Calculated properties

Pb₂CaMoO₆ in C2/m, No. 12; SevenNet-0+D3(BJ) (machine-learned potential); lowest zone-center optical phonon frequency (negative if imaginary): 42.59 1/cm
RbCu2VS4 in Ama2; GGA-PBEsol; lowest zone-center optical phonon frequency (negative if imaginary): 47.02 1/cm
Ta₂Co in I4/mcm, No. 140; GGA-PBEsol; lowest zone-center optical phonon frequency (negative if imaginary): 99.58 1/cm
Zr2Pt2GaAl in P-6m2; GGA-PBEsol; lowest zone-center optical phonon frequency (negative if imaginary): 63.63 1/cm
3R-MoS₂ in R3m, No. 160, uniaxial [0001] strain of +2%; rev-vdW-DF2; lowest zone-center optical phonon frequency (negative if imaginary): 279.8 1/cm; Tr(κL)/3 at room temperature: 61.97 W/(m·K); phonon thermal conductivity perpendicular to the c-axis at room temperature: 91.98 W/(m·K); κph ∥ c at room temperature: 1.946 W/(m·K); isotopically pure lattice thermal conductivity κ_pure at room temperature, averaged over x, y and z: 72.69 W/(m·K); vs measured: unstrained MoS2 (P63/mmc): thermal conductivity = 50 W/(m K) (multilayer, approximate), thermal conductivity = 50 W/(m K) (in the basal plane, bulk), thermal conductivity = 4.75 W/(m K) (along c, 295 K, time-domain thermoreflectance)
LaAlTe2 in Pm, -1.2% uniaxial strain along [001]; DFT-LDA; lowest zone-center optical phonon frequency (negative if imaginary): 77.45 1/cm
SnH₄ in C2/c, No. 15, under an applied pressure of 3 GPa; HSE06+D3; lowest zone-center optical phonon frequency (negative if imaginary): 44.96 1/cm
CdB2O4 in Cccm, +0.8% uniaxial strain along [100]; GGA-PBEsol; lowest zone-center optical phonon frequency (negative if imaginary): 43.12 1/cm; average high-frequency dielectric constant: 3.537; long-wavelength refractive index n∞ averaged over polarisation directions: 1.881
Cs₂PbCl₂At₂ in I4/mmm, No. 139, under an applied pressure of 6 GPa; DFT-LDA; lowest zone-center optical phonon frequency (negative if imaginary): -29.88 1/cm
BiPO₄ in Cmcm, No. 63, under an applied pressure of 8 GPa; r2SCAN+D4; lowest zone-center optical phonon frequency (negative if imaginary): -30.12 1/cm; average high-frequency dielectric constant: 4.042; long-wavelength refractive index n∞ averaged over polarisation directions: 2.010
CuHg₂GaSe₄ in I-42m, No. 121; r²SCAN; lowest zone-center optical phonon frequency (negative if imaginary): 32.02 1/cm
MgPtSi in F-43m, No. 216; GGA-PBEsol; lowest zone-center optical phonon frequency (negative if imaginary): 205.7 1/cm
CsK₂OCl in P4/mbm, No. 127; GGA-PBEsol; lowest zone-center optical phonon frequency (negative if imaginary): 23.05 1/cm
InB3Sb2As2 in Amm2, -4.5% biaxial strain in the (001) plane, other dimensions held; GGA-PBEsol; lowest zone-center optical phonon frequency (negative if imaginary): 18.38 1/cm
GaTaSe₄ in P2/c, No. 13, cell parameters taken from InTaSe₄; r²SCAN; lowest zone-center optical phonon frequency (negative if imaginary): -74.51 1/cm
Rh₃PtGa₂ in P-3m1, No. 164, cell parameters taken from Rh₃NiGa₂; r²SCAN; lowest zone-center optical phonon frequency (negative if imaginary): 112.5 1/cm